r2SCAN run on Sr3In4Ga2As6 (C2/c), (001) surface finished: electron work function = 4.4 eV
Boltzmann equation in r²SCAN, with B's mass set to 27 run on AlBLi₂S₄ (I-4), temperature: 300, mass of: B, mass: 27.0 finished: orientation-averaged phonon thermal conductivity at room temperature from the Boltzmann transport equation using r²SCAN and a modified mass for one element = 14.19 W/m-K, phonon thermal conductivity κph in the highest-κ direction at room temperature, from the Boltzmann equation with r2SCAN and a modified mass for one element = 16.03 W/m-K, lattice thermal conductivity along the least conductive direction at room temperature (BTE, r2SCAN, one element's atomic mass modified) = 13.28 W/m-K, ratio of maximum to minimum directional lattice thermal conductivity at room temperature from the Boltzmann transport equation with r2SCAN and an altered atomic mass for one element = 1.21, mean phonon thermal conductivity of the isotopically pure crystal at room temperature from the Boltzmann transport equation in r2SCAN, with the mass of one element altered = 14.52 W/m-K, mean phonon Γ/ω at room temperature (r2SCAN BTE, atomic mass of one species altered) = 0.86 %
r2SCAN run on Lu₂NiP₂ (P-4m2) finished: density = 8.62 g/cc, cohesive energy (E_coh) = 5.38 eV/atom, density of states at the Fermi energy = 0.161 per eV per atom
first-order quasi-harmonic phonons in HSE06 (with r²SCAN's k-mesh correction) run on hafnia (HfO₂) (Pbca) finished: V(300 K) from first-order QHA with HSE06 = 11.66 Å³ per atom, absolute ratio of negative- to positive-Grüneisen mode contributions to thermal expansion at room temperature (HSE06) = 2 % [measured: volume 11.04 Å³/atom (diffraction)]
HSEsol run on AgIn₃Sb₂Te₂ (P-4m2) finished: ΔEf = -0.3 eV/atom
G₀W₀@r²SCAN, before the exciton run on Hg₃O₁₂SrTi₄ (R-3) finished: calculated G0W0 band gap without excitonic effects = 3.69 eV
r²SCAN+DMFT at 600 K with no U on the anions, paramagnetic, at long wavelengths run on NbO₄Ti (I4₁md), double counting: following, bands: r2scan, kelvin: 600, wavelength: 633 finished: zero-frequency electronic refractive index n(0) within DMFT = 2.68
HSE06 run on Bi₃InO₁₆Ta₄ (P1) finished: ΔEf = -2.3 eV/atom
a fit to the RPA's screening (on r²SCAN's bands) run on Zn2BeSe3 (Cmc21) finished: range-separation parameter = 1.24 Å⁻¹
r²SCAN, with independent particles run on Au₄ScTi (P4/mmm) finished: thin-film extinction coefficient (k) at λ = 248 nm = 2.75, n_film(248 nm) = 2.38
vdW-DF3-opt2 run on CPb₂S₂Ta₂ (R-3m) finished: energy relative to the most stable decomposition products = 24 meV per atom, density of states at the Fermi energy = 0.32 per eV per atom
r2SCAN run on Ir₆La₄O₁₉ (I23) finished: G = 64 GPa, Young's modulus = 167 GPa